Q: What does r2SCAN give for CeRuB₄ (cerium ruthenium boride) in No. 65?
A: The formation enthalpy is -0.6 eV atom⁻¹.

Q: What does r2SCAN+rVV10 give for GdScSi (gadolinium scandium silicide) in No. 129?
A: The magnetic moment per atom is 2.9 μB per atom.

Q: What does r2SCAN+U give for trirutile LiFe₂F₆ in No. 102?
A: The mean atomic volume is 11 A^3/atom.
Measurements on it find a volume of 11.34 Å³/atom (diffraction).

Task: estimate the r2SCAN+rVV10 result for Ga₂AlTe₃ (gallium aluminum telluride) in No. 12.
Answer: formation enthalpy -0.4 eV atom⁻¹

Q: What does PBE give for intermetallic TiNb₄ in No. 139?
A: The K_0 is 154 GPa.

Task: estimate the r2SCAN result for AcCl₃ (actinium chloride) in No. 176.
Answer: magnetic moment per atom 0.0 μB per atom

Q: What does PBEsol+DMFT at 600 K, paramagnetic give for Co₂Al₃F₁₅ (cobalt aluminum fluoride) in No. 3 (double counting: following, kelvin: 600)?
A: The paramagnetic DMFT band gap is 3.9 eV, the largest PM-state long-lived site magnetic moment along one axis calculated with DMFT is 3.8 μ_B and the largest DMFT instantaneous local moment m_inst along the spin quantisation axis is 3.82 μ_B.

Q: What does a Pourbaix diagram (r2SCAN+rVV10, with tabulated energies of ions and oxides) give for RhSbSe in No. 198?
A: The maximum percentage of non-O, non-H atoms lost to dissolution or gas evolution at pH 7 from −0.7 to 0.7 V is 33 %, the volume of oxygen-bearing solid products relative to the original volume at the maximum Pourbaix decomposition energy (pH 7, −0.7 to 0.7 V) is 1.1 and the worst-case Pourbaix instability (pH = 7, E = −0.7 to 0.7 V) is 0.31 eV atom⁻¹.

Q: What does r2SCAN+rVV10 give for Pd(CN)₂ in No. 43?
A: The formation enthalpy is 0.4 eV atom⁻¹.
When Pd(CN)2 (phase not stated) is measured, the formation enthalpy is 218 kJ/mol (298 K).

Q: What does PBE give for Cs₃NbSe₄ (cesium niobium selenide) in No. 217?
A: The mean atomic volume is 43 A^3/atom.
Experiment gives Cs3NbSe4 (Pnma) a volume of 39.27 Å³/atom (293 K, diffraction).

Q: What does r2SCAN give for RhBe5 in F-43m?
A: The formation enthalpy is -0.4 eV atom⁻¹.

Q: What does PBE give for TbSF in No. 129?
A: The mean atomic volume is 17 A^3/atom.
Experiment gives it a volume of 16.55 Å³/atom (diffraction).

Q: What does r2SCAN+rVV10 give for Sr2CrRuO6 in Fm-3m?
A: The formation enthalpy is -2.5 eV atom⁻¹.

Task: estimate the PBE result for Rb₄Mn₃Cl₁₂ (rubidium manganese chloride) in No. 65.
Answer: magnetic moment per atom 0.0 μB per atom

Task: estimate the an optimally tuned hybrid with spin-orbit coupling result for BaS2O7 in P1.
Answer: calculated band gap E_g 10.1 eV

Task: estimate the HSE06 result for Cs2IrH5 in P4/mmm.
Answer: calculated direct band gap 2.17 eV

Q: What does r2SCAN+rVV10 give for Cs2CuO2 in Ibam?
A: The density is 5.33 g cm⁻³ and the E_coh is 3.37 eV atom⁻¹.

Q: What does r2SCAN+rVV10 give for BaSnF4 in P4/nmm?
A: The shear modulus of elasticity is 21 GPa and the modulus of elasticity is 53 GPa.

Q: What does r2SCAN give for Fe7Be5Si7 in I4mm?
A: The mean atomic volume is 10 A^3/atom.

Q: What does r2SCAN give for intermetallic Mn₅Co₈Al₃ in No. 166 (remark: the magnetic order is undecided)?
A: The largest atomic magnetic moment is 3.24 μ_B, the spontaneous magnetization is 0.26 T, the Fermi-level spin polarization magnitude is 4 % and the ferromagnetic stabilization energy relative to the lowest competing magnetic order is -3 meV per magnetic atom.

Task: estimate the r2SCAN result for Li₇SiF₃ in No. 123.
Answer: density 1.72 g cm⁻³, energy above the lowest-energy combination of other phases 197 meV atom⁻¹, E_coh 3.31 eV atom⁻¹ and density of states at the Fermi energy 0.16 per eV per atom

Q: What does r2SCAN+rVV10 give for HfGeTe in No. 129?
A: The mean atomic volume is 21 A^3/atom.
Experimentally, it has a volume of 21.22 Å³/atom (diffraction).

Task: estimate the r2SCAN+rVV10 result for Si4B28O29S14 in P3.
Answer: density 2.36 g cm⁻³ and E_coh 6.11 eV atom⁻¹

Q: What does r2SCAN+U give for CsVP₂O₇ in No. 14?
A: The mean atomic volume is 14 A^3/atom.
In the lab, it shows a volume of 14.11 Å³/atom (diffraction).

Task: estimate the HSE06 result for Zn₈(ClO₄)(NO₃)₁₅ in No. 146.
Answer: calculated band gap E_g 4.4 eV

Q: What does r2SCAN give for CuAlSi₂N₄ in No. 7?
A: The formation enthalpy is -1.1 eV atom⁻¹.

Q: What does r2SCAN give for La3Al in Pm-3n?
A: The density is 5.67 g cm⁻³, the E_coh is 3.98 eV atom⁻¹ and the density of states at the Fermi energy is 0.983 per eV per atom.
Measurements on La3Al (hexagonal, P63/mmc) find a density of 5.971 g/cm³ (X-ray density).

Task: estimate the r2SCAN result for ScCo₄As₂ (scandium cobalt arsenide) in No. 136.
Answer: density 7.63 g cm⁻³, energy above the lowest-energy combination of other phases 88 meV atom⁻¹, E_coh 4.52 eV atom⁻¹ and density of states at the Fermi energy 0.69 per eV per atom

Task: estimate the r2SCAN+rVV10 result for CsPdIO5 in Imma.
Answer: mean atomic volume 16 A^3/atom

Task: estimate the r2SCAN+U result for Ni2CoFe3O8 in Imm2.
Answer: density 5.41 g cm⁻³

Q: What does r2SCAN+U give for LiNi2F6 in Cmmm?
A: The mean atomic volume is 10 A^3/atom.

Task: estimate the HSE06 result for Li₇N₂Cl in No. 15.
Answer: calculated band gap E_g 2.2 eV